DFT results

Cu2NbP2 in #164 by LDA => computed bandgap energy 0.00 eV
CH3|Si6|CH3 at −3% strain with 11×10¹² electrons per cm² by our DFT code (LDA, charged gate) => energy-gap Stark shift -82 meV, gate voltage V_g 2.29 V, t_CET 1.72 nm
Sn3Ir3La2Sr in #38 by GGA-PBE => atomic volume 23.5 A^3/atom
AcRh2Si2 in I4/mmm by r²SCAN => atomic volume 18.9 A^3/atom
B4CO4 in #82 by HSE => computed min. direct gap 7.35 eV
SrP2N4 in P21, N vacancy by the study of a defect in DD-RSH-CAM (on r2SCAN's structures) => DD-RSH-CAM depth of the anion-vacancy donor level below the CBM 3.38 eV, acceptor charge transition level (CTL) of the defect above E_V in DD-RSH-CAM 3.24 eV, distance of the deepest charge transition level from the closer band edge, calculated with DD-RSH-CAM 3.24 eV
Pd3Na2Ge in #166 by r2SCAN+rVV10 => computed bandgap energy 0.00 eV
layer of germanium 60 nm thick, doped with 1.5×10²⁰ cm⁻³ arsenic on a substrate with 1×10¹⁸ cm⁻³ gallium and annealed at 750 °C for 70 s by VASP (r2SCAN) with the Fermi model => active dopant concentration at the surface 1.84 10¹⁹ cm⁻³
HfMoO10P2 in #85 by r²SCAN => atomic volume 12.0 A^3/atom
c-sodium thioantimonate by r²SCAN => atomic volume 23.1 A^3/atom; vs experimental value: Na3SbS4 (P-421c): volume = 23.39 Å³/atom (diffraction)
Bi2Hf3CsSb3 in #194 by r2SCAN+rVV10 => heat of formation -0.42 eV atom⁻¹
Nb-doped WSe2 (10^20.7 cm⁻³) grown at 1100 °C with an anion share of 0.45 by VASP (PBEsol) => log10 hole carrier concentration (cm-3) 20.70, E_A − E_V 0.0789 eV, log₁₀(solubility/cm⁻³) 21.23, supersaturation Δμ -0.383 eV
BiSn5U2 in #47 by r²SCAN => heat of formation -0.22 eV atom⁻¹
Pt2PdRb2S4 in #69 by r2SCAN+rVV10 => heat of formation -0.84 eV atom⁻¹
Be2CaAs2 in #164 by r2SCAN+rVV10 => density ρ 3.95 g/cm^3, energy relative to competing phases -116 meV/atom, cohesive energy E_c 3.99 eV atom⁻¹
aluminum in silicon (001) strained by +2% and exposed to antimony at Δμ = −0.2 eV by our DFT code (LDA) => surface energy σ 0.628 J/m², clearing potential Δμ_clear -0.942 eV, average surface stress f 0.253 N/m, distance in chemical potential to a phase boundary 0.73 eV
Ta6C2N in P-31m by r²SCAN => computed bandgap energy 0.00 eV
Cl–Si–Si–Cl dimers by VASP (PBE, initial state) => Si 2p core-level shift of the left atom 0.58 eV, Si 2p core-level shift of the right atom 0.58 eV
solid solution of 33 mol% GaSb in AlSb, Zn-doped at a level of 10^19.9 cm⁻³, after growth at 700 °C with anion share 0.6 by our DFT code (r2SCAN) => log10 hole carrier concentration (cm-3) 19.90, E_A − E_V 0.0259 eV, decimal logarithm of the compensation charge density in cm⁻³ 14.44, supersaturation Δμ -0.361 eV
(311)-oriented cubic zirconium monoxide surface by r2SCAN+rVV10 (remark: perhaps lowered by a distortion) => E_surf 0.92 J/m²
Au2BaI4 in #88 by HSE => computed min. direct gap 3.58 eV
NiSb2 in Pnnm, (101) surface, no spin by r2SCAN+rVV10 => work function φ 4.79 eV
strontium hexafluorosilicate in #166 by r²SCAN => atomic volume 11.6 A^3/atom
PdLa in #225, NSP calculation by r²SCAN => heat of formation -0.77 eV atom⁻¹; vs experimental value: PdLa (Cmcm): formation enthalpy = -150 kJ/mol (298 K, high temperature calorimetry)
Sc2O2S in P-3m1 by r2SCAN+rVV10 => atomic volume 13.4 A^3/atom; vs experimental value: Sc2O2S (P63/mmc): volume = 13.43 Å³/atom (diffraction)
barium disilicate in #31 by r²SCAN => net magnetic moment μ 0.00 Bohr magnetons per atom
(210)-oriented BeCo surface in #221 by GGA-PBE => E_surf 2.81 J/m²
(10-17)-oriented InBaSiH surface in #166 by r2SCAN+rVV10 => E_surf 0.57 J/m²
HO–Si(CH2)(O)–O–Si–PH2 surface dimer at +0.5% strain by Quantum ESPRESSO (PBE, equivalent core) => ΔE_B(O 1s) 0.38 eV, Si 2p core-level shift of the right atom 1.23 eV
FeSb2 in Pnnm by r²SCAN => largest atomic magnetic moment 2.03 μ_B, saturation magnetic polarisation J_s 0.00 T, absolute DOS spin polarization at E_F 0.0 %
TbTh2Al6 in P6/mmm by r²SCAN => atomic volume 22.4 A^3/atom
Ir2CeB2 in #139 by LDA => largest atomic magnetic moment 0.28 μ_B, saturation magnetic polarisation J_s 0.05 T, absolute DOS spin polarization at E_F 50 %